Bi3O2(AsO4)2 (P-1): theory against experiment

Volume. Calculations give 13.98 Å³/atom with DFT (r2SCAN). Measurements give 14.34 Å³/atom (diffraction).